crystal; symmetry; system; functional; remark; result; observed
BaPbZr2O6; P4/mmm, no. 123; at p = 5 GPa; GGA-PBE; -; calculated band gap 3.3 eV; -
merenskyite (PdTe2); -; at p = 3 GPa; SCAN; -; volume 23 Å³ per atom; PdTe2 (P-3m1) at ambient pressure: volume 23.90 Å³/atom (113 K, diffraction)
ordered Ga0.5Al0.5As0.5Sb0.5; P3m1, no. 156; +1% axial strain in the [1-100] direction; LDA; -; calculated band gap 0.0 eV; -
ordered Sn0.5Ge0.5Se0.75Te0.25; Pm, no. 6; -; rev-vdW-DF2; -; "shortest distance from Ge to its first shell of neighbours 2.589 Å; longest distance from Ge to its first shell of neighbours 2.830 Å"; -
ordered AlTe0.5Se0.25S0.25; P3m1, no. 156; -; PBE+D3(BJ); -; calculated smallest direct gap 1.405 eV; -
CuCl; -; sheet; GGA-PBEsol; -; mean electron mass 0.51 electron masses; -
ZrCoBi; F-43m, no. 216; -0.5% axial strain in the [001] direction; r²SCAN0; -; calculated band gap 2.1 eV; -
ordered Cd0.5Hg0.5S0.5Te0.5; P3m1, no. 156; -; r²SCAN+SOC; without LO-TO splitting; top optical phonon 255 cm⁻¹; -
ordered In1.5Ga0.5O3; R3, no. 146; -0.8% equibiaxial strain in (0001); GGA-PBE; -; mean electron mass 0.16 electron masses; -
MoSSe; P-6m2, no. 187; -; GW (G₀W₀@PBE); doubtful; calculated band gap 1.1 eV; MoSSe (P3m1): optical gap 1.78 eV (film, 1 layer, 0 K, photoluminescence of the neutral exciton)
Fe5Pt2Ni4Ag; Pmm2, no. 25; under +0.75% shear between [010] and [001]; MACE-MPA-0 (machine-learned potential); -; "energy relative to the unstrained cell 0.250 meV/atom; shear stress 0.832 GPa"; -
ordered Sn0.5Ge0.5O2; P2/c, no. 13; -1.2% equibiaxial strain in (100); GGA-PBEsol; -; "energy relative to the unstrained cell 2.981 meV/atom; mean in-plane stress, positive in tension -3.853 GPa"; -
BAlN2; P-4m2, no. 115; -; MACE-MPA-0 (machine-learned potential); -; energy of formation -1.0 eV per atom; -
HfNbTi2O8; Pmmm; -3.6% biaxial strain in the (001) plane; GGA-PBEsol; -; "density of states within about 0.4 eV of the Fermi level 0.339 states/eV per atom; energy relative to the unstrained cell 60.31 meV/atom; mean in-plane stress, positive in tension -25.38 GPa"; -
Fe2TeO6; P4_2/mnm, no. 136; spin-unpolarized; r²SCAN+rVV10; -; calculated band gap 0.0 eV; -
Rb6BiAs; P4/mmm, no. 123; at p = 3 GPa; PET-OMat-S (machine-learned potential); -; volume 36 Å³ per atom; -